First-principles data

With DFT-PBEsol, we obtain for C15 Fe2Lu (ferromagnetically ordered) a volume of 14.5 Å³/atom.
Calculations on Sr2HfSnO6 (P4/mmm) (at 4 GPa) with DFT-PBE yield a volume of 13.7 Å³/atom.
With LAK, we obtain for CaPbO3 (I4/mcm) a volume of 14.5 Å³/atom.
Calculations on pentlandite nonacobalt octasulfide (uniaxially strained by -1% along [001]) with DFT-PBEsol yield a volume of 13.1 Å³/atom. When unstrained Co9S8 (Fm-3m) is measured, the volume is 14.39 Å³/atom (diffraction).
Calculations on monoclinic NaH4GaO4 (#10) with PBE+D3(BJ) yield a volume of 8.9 Å³/atom.
With PET-MAD-S 1.6 (machine-learned potential), we obtain for trigonal Nb4TaZrN6 (#156) ((0001) biaxial strain, ε = -0.75%) a volume of 10.7 Å³/atom.
With DFT-PBEsol, we obtain for tetragonal BTO a volume of 12.8 Å³/atom. When it is measured, the volume is 12.86 Å³/atom (diffraction).
Calculations on trigonal NiZn2O3 (#164) ((0001) biaxial strain, ε = -2%) with rigid-ion Morse (force field) yield a volume of 8.9 Å³/atom.
Calculations on tetragonal IrCaSi3 (#107) with MACE-MPA-0 (machine-learned potential) yield a volume of 17.5 Å³/atom.
Calculations on hexagonal W2CO (#187) with DFT-PBE yield a volume of 11.0 Å³/atom.
Calculations on GeF2 (Pnma) with PBE+D3(BJ) yield a volume of 16.4 Å³/atom. Measurements on GeF2 (P212121) find a volume of 16.73 Å³/atom (diffraction).
With DFT-PBEsol, we obtain for tetragonal Y2MgGe2 (#127) a volume of 21.7 Å³/atom.
With DFT (r2SCAN), we obtain for rutile germania (#136) a volume of 9.3 Å³/atom. In experiments on it, the volume is 9.21 Å³/atom (diffraction).
With CHGNet 0.3.0 (machine-learned potential), we obtain for orthorhombic ordered Sn0.5Si0.5O2 (#65) (uniaxially strained by +1.6% along [100]) a volume of 10.2 Å³/atom.
With MACE-MPA-0 (machine-learned potential), we obtain for orthorhombic ordered Sn0.25Ge0.5Si0.25O2 (#47) ((001) biaxial strain, ε = -0.75%) a volume of 9.9 Å³/atom.
Calculations on ScBN2 (Cm) (at 12 GPa) with rev-vdW-DF2 yield a volume of 9.1 Å³/atom.